r2SCAN+rVV10 run on triclinic C₁₈H₂₀MnN₄O₈ (space group P1̄, #2) finished: electron mass (at 3° from b) = 1.8 m_e, electron mass (at 18° from [10−1]) = 7.2 m_e, electron mass (at 29° from a) = 28 m_e
r2SCAN+rVV10 run on orthorhombic PH₂F₃ (space group Cmc2₁, #36) finished: electron mass (along a) = 1.1 m_e, electron mass (along b) = 1.4 m_e, electron mass (along c) = 5.0 m_e
r2SCAN+U+rVV10 run on triclinic CsMoH₂Cl₈ (space group P1̄, #2) finished: electron mass (along a) = 2.0 m_e, electron mass (at 4° from [011]) = 22 m_e
r2SCAN+rVV10 run on monoclinic Na₂PbPuSe₄ (space group P2/m, #10) finished: electron mass (at 8° from [10−1]) = 24 m_e, electron mass (at 6° from [101]) = 30 m_e, electron mass (along b) = 32 m_e
DFT-r2SCAN run on rhombohedral LuAlO₃ (space group R3̄c, #167) finished: electron mass (in the ab plane) = 0.55 m_e, electron mass (along c) = 0.33 m_e
r2SCAN+rVV10 run on orthorhombic CH₃N₂ORb (space group Pbca, #61) finished: electron mass (along a) = 0.61 m_e, electron mass (along c) = 0.62 m_e, electron mass (along b) = 0.83 m_e
r2SCAN+rVV10 run on monoclinic Rb₃Ba₂NpTe₆ (space group C2/m, #12) finished: electron mass (at 5° from a) = 0.70 m_e, electron mass (along b) = 6.6 m_e, electron mass (at 5° from the normal to the ab plane) = 11 m_e
DFT-r2SCAN run on rhombohedral LiTaO₃ (space group R3m, #160) finished: electron mass (in the ab plane) = 1.1 m_e, electron mass (along c) = 0.93 m_e
DFT-r2SCAN run on trigonal MgGeSe₂ (space group P3̄m1, #164) finished: electron mass (in the ab plane) = 0.15 m_e, electron mass (along c) = 0.45 m_e
r2SCAN+rVV10 run on orthorhombic Na₃CaEu₂BiSb₂ (space group Amm2, #38) finished: electron mass (along a) = 0.097 m_e, electron mass (along c) = 1.1 m_e, electron mass (along b) = 2.7 m_e
DFT-r2SCAN run on monoclinic Ca(BF₄)₂ (space group C2/c, #15) finished: electron mass (at 3° from c) = 0.72 m_e, electron mass (across that direction) = 0.71 m_e
r2SCAN+rVV10 run on C5H5ClN2 (space group P21/c) finished: electron mass (along b) = 2.7 m_e, electron mass (at 9° from [101]) = 12 m_e, electron mass (at 25° from [10−1]) = 20 m_e
DFT-r2SCAN run on rhombohedral RbSb(SO₄)₂ (space group R32, #155) finished: electron mass (in the ab plane) = 8.9 m_e, electron mass (along c) = 8.3 m_e
r2SCAN+rVV10 run on Tl5Se2Cl (space group P4/ncc) finished: electron mass (in the ab plane) = 0.48 m_e, electron mass (along c) = 0.30 m_e
DFT-r2SCAN run on hexagonal AuAlS₂ (space group P6₃/mmc, #194) finished: electron mass (in the ab plane) = 0.34 m_e, electron mass (along c) = 0.28 m_e
DFT-r2SCAN run on Ca3Be2TiSi2As6O20 (space group P-3c1) finished: electron mass (along c) = 28 m_e
r2SCAN+rVV10 run on tetragonal NaLaSe₄ (space group P4/nbm, #125) finished: electron mass (in the ab plane) = 0.37 m_e, electron mass (along c) = 14 m_e
DFT-r2SCAN run on orthorhombic Ag₂O(SeO₄) (space group Pnnm, #58) finished: electron mass (along c) = 0.69 m_e, electron mass (along a) = 14 m_e, electron mass (along b) = 35 m_e
r2SCAN+rVV10 run on monoclinic Bi₂Se₃ (space group P2₁/m, #11) finished: electron mass (along b) = 0.13 m_e, electron mass (at 2° from c) = 0.22 m_e, electron mass (at 2° from the normal to the bc plane) = 0.73 m_e [observed: Bi2Se3 (rhombohedral layered (tetradymite), R-3m): electron mass = 0.105 m_e (in the basal plane, magnetoabsorption)]
r2SCAN+U run on FrMn2O4 (space group P-1) finished: electron mass (at 3° from a) = 1.2 m_e, electron mass (along b) = 1.5 m_e
DFT-r2SCAN run on FrGaO2 (space group Ima2) finished: electron mass (along a) = 0.28 m_e, electron mass (along b) = 0.29 m_e, electron mass (along c) = 0.29 m_e
DFT-r2SCAN run on tetragonal LiCePO (space group P4/nmm, #129) finished: electron mass (in the ab plane) = 16 m_e, electron mass (along c) = 20 m_e
DFT-r2SCAN run on monoclinic BiCrO₄Cl (space group C2/m, #12) finished: electron mass (at 9° from a) = 2.2 m_e, electron mass (along b) = 3.0 m_e, electron mass (at 9° from the normal to the ab plane) = 18 m_e
DFT-r2SCAN run on trigonal SrSn(AsO₄)₂ (space group P3̄, #147) finished: electron mass (in the ab plane) = 0.45 m_e, electron mass (along c) = 0.46 m_e
r2SCAN+rVV10 run on C18H9BBrF2N3 (space group P-1) finished: electron mass (at 20° from [011]) = 2.5 m_e, electron mass (at 9° from [1−10]) = 8.7 m_e, electron mass (at 18° from [11−1]) = 27 m_e
r2SCAN+rVV10 run on trigonal TlPbAsF₆ (space group P3, #143) finished: electron mass (in the ab plane) = 15 m_e, electron mass (along c) = 0.30 m_e
DFT-r2SCAN run on monoclinic Ba₂Zn₂P₂O (space group C2/m, #12) finished: electron mass (along b) = 0.16 m_e, electron mass (at 12° from c) = 0.59 m_e, electron mass (at 12° from the normal to the bc plane) = 0.89 m_e
r2SCAN+U run on MgCrBO4 (space group Pnma) finished: electron mass (along c) = 5.2 m_e, electron mass (along b) = 8.5 m_e, electron mass (along a) = 17 m_e
DFT-r2SCAN run on Ce2ZrS5 (space group Pnma) finished: electron mass (along b) = 0.81 m_e, electron mass (along c) = 1.5 m_e, electron mass (along a) = 2.1 m_e
r2SCAN+rVV10 run on rhombohedral Lu₂GeI₂ (space group R3̄m, #166) finished: electron mass (in the ab plane) = 0.24 m_e, electron mass (along c) = 9.7 m_e
r2SCAN+rVV10 run on monoclinic CH₃O₃ (space group P2₁/c, #14) finished: electron mass (along b) = 1.9 m_e, electron mass (along c) = 10 m_e, electron mass (normal to the bc plane) = 27 m_e
r2SCAN+rVV10 run on triclinic C₉H₁₀ClCuNO₃P (space group P1̄, #2) finished: electron mass (at 25° from the normal to the ac plane) = 2.2 m_e, electron mass (at 18° from c) = 3.7 m_e, electron mass (at 4° from the normal to the bc plane) = 36 m_e